Computed values

## Ni (Fm-3m), (001) in-plane biaxial strain of +1.5%
WC results
density of states N(E) averaged over approximately E_F ± 0.2 eV: 1.729 states/eV per atom
mean Fermi velocity ⟨v_F⟩: 2.769 10⁵ m/s
spin polarization near the Fermi level: -79.36 %
largest single-site spin moment (m_max): 0.688 μB
experiment: unstrained Ni (Fm-3m): ordered moment = 0.6 μB (for Ni, reduced to saturation at 0 K)

## Cu3Ni2 (C2/m), (100) in-plane biaxial strain of -0.75%
LDA (VWN) results
remark: doubtful
density of states N(E) averaged over approximately E_F ± 0.2 eV: 0.714 states/eV per atom

## FeBiO3 (R3m)
DFT (PBE) results
net spin moment: 0.66 μB per atom
experiment: FeBiO3 (perovskite): saturation moment per atom = 0.01 μB (in a saturating field, 5 K, weak ferromagnetism of canted antiferromagnet, epitaxial film, SQUID magnetometry)

## ZrTe (F-43m)
MACE-MPA-0 (machine-learned potential) results
formation energy: -0.07 eV per atom

## ordered In0.5Ga0.5S (P63mc)
r²SCAN+rVV10 results
mean atomic volume: 23.9 Å³/atom

## PdNi3In2 (P-6m2)
MACE-MPA-0 (machine-learned potential) results
formation energy: -0.11 eV per atom

## AlGd2Ge2 (C2/c)
PBE+U results
formation energy: -0.71 eV per atom

## ZrReS2Te2 (P-6m2), at 1 GPa
DFT-LDA results
density of states N(E) averaged over approximately E_F ± 0.2 eV: 0.955 states/eV per atom

## Mg2ZnO3 (P-6m2)
HSE06@PBE results
calculated E_gap: 3.70 eV

## zincblende GaP (F-43m)
GFN1-xTB (tight binding) results
mean atomic volume: 22.5 Å³/atom
experiment: volume = 20.24 Å³/atom (diffraction)

## GdYO2 (R3m), -2% biaxial strain in the (0001) plane
DFT (PBE) results
calculated E_gap: 0.00 eV

## InSc2N3 (P-3m1)
PET-OMat-S (machine-learned potential) results
mean atomic volume: 12.0 Å³/atom

## RhRu3Mo2W2 (Pm)
DFT (r2SCAN) results
mean atomic volume: 14.7 Å³/atom

## Al2In5PAs6 (Imm2)
DFT (PBEsol) results
mean atomic volume: 26.2 Å³/atom

## Cd3SSeTe (P3m1)
SevenNet-0 (machine-learned potential) results
formation energy: -0.56 eV per atom

## Fe2LiNaF7 (Imma)
PBE+U results
net spin moment: 0.09 μB per atom